DFT results

- TiMoGe2Si2 (space group #38), -1% uniaxial strain along [001]: CHGNet 0.3.0 (machine-learned potential) volume 15 Å³/atom
- LaBiGa2O6 (space group #146): r2SCAN meta-GGA volume 12 Å³/atom
- TaTiMo2 (space group #12): r2SCAN meta-GGA volume 16 Å³/atom
- KCO3 (space group R-3c): r2SCAN meta-GGA volume 17 Å³/atom; vs measured: KCO3 (P21/c): volume = 15.44 Å³/atom (diffraction)
- Sn2SiGeSe6 (space group #146): DFT (PBEsol) volume 24 Å³/atom
- CaMgAg2 (space group #12): PET-OMat-S (machine-learned potential) volume 23 Å³/atom
- MgLi2SnS4 (space group #121): r2SCAN meta-GGA volume 22 Å³/atom
- Ba2ZrHfO6 (space group P4/mmm): r2SCAN meta-GGA volume 15 Å³/atom